Formula, Space group, Case, Method, Remark, Result, observed
C3Ge2Pb, -, "free-standing 2D crystal, biaxial strain ε_∥ = +2.4%", PET-MAD-S 1.6 (machine-learned potential), -, "energy relative to the unstrained cell 15.65 meV/atom; mean in-plane stress, positive in tension 7.653 N/m", -
Pb3GeSe4, P4/mmm, -, DFT (LDA), -, volume 25.7 Å³ per atom, -
TaPbSe2, P-6m2, at 3 GPa, PET-MAD-S 1.6 (machine-learned potential), -, volume 23.6 Å³ per atom, TaPbSe2 (P-6m2) at ambient pressure: volume = 23.96 Å³/atom (diffraction)
spinel In2MnO4, -, -0.75% biaxial strain parallel to (001), DFT-PBE, -, lowest optical phonon at the zone centre (negative if imaginary) 77.84 cm⁻¹, -
GeNi, Pmmn, -, RPBE, -, density of states within about 0.2 eV of the Fermi level 0.332 states/eV per atom; mean Fermi velocity 5.625 10⁵ m/s, -
HfO8TiV2, P2, -, CHGNet 0.3.0 (machine-learned potential), -, volume 12.3 Å³ per atom, -
MoN2Zr, P-6m2, +2% biaxial strain parallel to (10-10), DFT-r2SCAN, -, "density of states within about 0.2 eV of the Fermi level 0.290 states/eV per atom; mean in-plane stress, positive in tension 9.602 GPa", -
GaN6Sc5, P-6m2, -, DFT-r2SCAN, -, mean electron mass 0.56 electron masses, -
chalcopyrite ZnSnAs2, I-42d, -, DFT-PBEsol, -, elastic constant C44 42.16 GPa; Poisson's ratio (Hill average) 0.277; longitudinal speed of sound in a polycrystal 4.331 km/s; transverse speed of sound in a polycrystal 2.405 km/s; elastic Debye temperature 272.5 K, "transverse speed of sound = 2.49 km/s, Debye temperature = 271 K (chalcopyrite, calorimetric, 0 K value, low-temperature specific heat)"
ThRh2, P63/mmc, at 6 GPa, optB88-vdW, -, density of states within about 0.2 eV of the Fermi level 0.275 states/eV per atom, -
BaSe3, P-421m, +2.25% biaxial strain parallel to (001), DFT-PBEsol, without LO-TO splitting, top optical phonon 238 cm⁻¹, -
Cd4SSe2Te, Cm, -, DFT-r2SCAN, -, mean electron mass 0.10 electron masses, -
GaSb, -, +1% biaxial strain parallel to (001), DFT-PBEsol, -, lowest optical phonon at the zone centre (negative if imaginary) 216.8 cm⁻¹, -
sinoite (N2OSi2), -, uniaxial strain ε = +1.2% along [100], DFT-PBE, -, calculated band gap 5.06 eV, -
Cu3VI6O18, P-1, -, DFT-r2SCAN, -, "calculated gap between filled and empty bands at the mesh's k-points, which can be wider than the band gap (0 if under 0.1 eV) 0.25 eV", -
Cd2GaTaAs4, Pmm2, -, PET-OMat-S (machine-learned potential), -, lowest optical phonon at the zone centre (negative if imaginary) 33.81 cm⁻¹, -
AsGaIn4P4, Imm2, -, DFT-PBE, -, energy of formation -0.25 eV per atom, -
CdPTe3, C2/m, -, PBE+D3(BJ), -, volume 29.7 Å³ per atom, -
K2CuGaCl6, Fm-3m, -, DFT-PBE, doubtful, density of states within about 0.2 eV of the Fermi level 0.084 states/eV per atom, -
AuInPd2, Fm-3m, external pressure of 10 GPa, DFT (LDA), -, lattice constant a 6.240 Å; density 14.34 g/cm³; mean distance to the nearest neighbour 2.702 Å; shortest distance from In to its first shell of neighbours 2.702 Å; longest distance from In to its first shell of neighbours 2.702 Å; change in volume -4.696 %, -
BaO2SV, Pmm2, ↑↓↑↓ spin stacking of (010) planes, DFT-PBEsol, -, density 5.044 g/cm³; mean distance to the nearest neighbour 2.135 Å, -
HfO4Si, Cmmm, -, DFT (LDA), -, static permittivity 20.7, HfO4Si (amorphous): static permittivity = 15
InBi, P63mc, on the lattice of InSb, PET-OMat-S (machine-learned potential), without LO-TO splitting, top optical phonon 156 cm⁻¹, -
Ag2In4LiNaS8, C2, +3% biaxial strain parallel to (001), DFT-PBEsol, -, calculated smallest direct gap 1.001 eV, -